| compound | symmetry | system | method | result | lab value |
|---|---|---|---|---|---|
| ilmenite-type ZnTiO3 | R-3 | Sn(Ti) defect, 1 in 8 | r²SCAN | lattice parameter a 5.101 angstrom; lattice parameter c 13.91 angstrom; average nearest-neighbor distance at the 6-coordinate dopant site 2.066 angstrom; change in cell volume per atom 1.446 % | - |
| ordered AlP0.25As0.75 | Cm | (010) surface, 9.9 Å film | rSCAN | ionization energy 5.83 eV | - |
| Hf2ZrTiN4 | I4/mmm | O(N) defect (next to 2 Hf, 2 Ti and 2 Zr), 1 in 16 | PBEsol | ΔE_sub -1.47 eV | - |
| Nb2Se3 | P21/m | - | LDA | theoretical band gap Eg 0.00 eV | band gap 0 eV (a metal, no gap) |
| monoclinic GaAlO3 | C2/m | (100) surface, 5.8 Å film | HSE06@PBE | theoretical band gap Eg 4.92 eV | GaAlO3 (alloy, R-3c): band gap 6.45 eV (film, XPS energy-loss onset) |
| HfTiC2 | R-3m | B substituting for C, 1 in 14 | PBE | near-Fermi-level density of states (DOS, window half-width ≈ 0.4 eV) 0.182 states/eV per atom | - |
| Nb3Ga2 | P4/mbm | (100) surface, 6.9 Å film | PBE | near-Fermi-level density of states (DOS, window half-width ≈ 0.2 eV) 0.910 states/eV per atom | - |
| VTiMo2N4 | P-3m1 | O(N) defect (next to 3 Mo and 3 V), 25% O | PBEsol | near-Fermi-level density of states (DOS, window half-width ≈ 0.4 eV) 0.545 states/eV per atom | - |
| Mo3S4Se2 | Cm | sheet, 2 layers | PBE+D3(BJ) | cleaving energy 0.58 J m⁻² | - |
| Sn6Ge3Si5 | P1 | Va(Sn)^{0} defect (site 6 of 6), 28-atom cell, from the pure elements | PBE | formation energy E_f 0.95 eV | - |
| YLuTa2O8 | P2 | - | HSE06@PBE | theoretical largest gap near EF 6.090 eV; theoretical energy of the lowest unoccupied state relative to the highest occupied state 6.090 eV | - |
| β-Si3N4 | P63/m | - | PBE+D3 | theoretical lowest direct band-gap energy E_dir 4.440 eV | Si3N4 (cubic spinel, Fd-3m): band gap 4.8 eV (powder, soft X-ray absorption and emission spectroscopy) |